DFT results

MACE-MPA-0 (machine-learned potential) predicts that LaScO (#129) has an enthalpy of formation of -1.8 eV atom⁻¹.
LAK predicts that ZrRuSi (#62) (remark: doubtful: it includes the strain energy of another functional's geometry) has an enthalpy of formation of -1.0 eV atom⁻¹.
PBEsol predicts that NaGaCl$_3$Br (#8) (-3.6% [010] uniaxial strain, lateral dimensions fixed) has an energy relative to the unstrained structure of 2.717 meV/atom and a uniaxial stress (+ tensile, − compressive) of -0.530 GPa.
HSE06+D3 gives C$_6$H$_8$O$_4$ (#1) (+3.6% (010) biaxial strain) (remark: doubtful) a hole effective mass (harmonic mean over directions) of 4.549 m_e.
rev-vdW-DF2 predicts that antiperovskite Sc$_3$InN has a V/N of 18 Å³/atom. When it is measured, the volume is 17.60 Å³/atom (diffraction).
HSE06+D3(BJ) gives Hf$_4$Ni$_4$BiSb$_3$ (#25) a theoretical band-gap energy of 0.0 eV.
r2SCAN gives ZrRuCoAl (#216) (lattice parameters set to ZrRuCoGa values) a maximum spin magnetic moment on a single atom of 0.060 μ_B, a Voigt-Reuss-Hill Poisson ratio ν$_{VRH}$ of 0.267, a polycrystalline longitudinal sound velocity of 6.521 km/s, a v$_t$ (polycrystal) of 3.678 km/s and a Debye temperature from elastic wave velocities of 499.4 K.
MACE-MPA-0 (machine-learned potential) predicts that Na$_2$LiSbS$_4$ (#5) has a Debye temperature from elastic wave velocities of 181.9 K.
r2SCAN+rVV10 gives β-stannous selenide (pressurized to 1 GPa) a V/N of 26 Å³/atom. Experimentally, SnSe (Fm-3m) at ambient pressure has a volume of 27.27 Å³/atom (diffraction).
r2SCAN gives Cd$_3$Sn$_3$S$_4$Se$_2$ (#12) an enthalpy of formation of -0.5 eV atom⁻¹.
PET-MAD-S 1.6 (machine-learned potential) predicts that Pd$_5$Cu$_3$ (#107) (lattice parameters set to Ag$_5$Cu$_3$ values) has an elastic modulus C$_{44}$ of 49.49 GPa, a Voigt-Reuss-Hill Poisson ratio ν$_{VRH}$ of 0.324, a polycrystalline longitudinal sound velocity of 3.785 km/s, a v$_t$ (polycrystal) of 1.930 km/s and a Debye temperature from elastic wave velocities of 260.0 K.
rVV10 gives C$_5$H$_{12}$Te$_4$ (#82) an elastic modulus C$_{33}$ of 17.19 GPa, an elastic modulus C$_{44}$ of 0.94 GPa and a Voigt-Reuss-Hill Poisson ratio ν$_{VRH}$ of 0.407.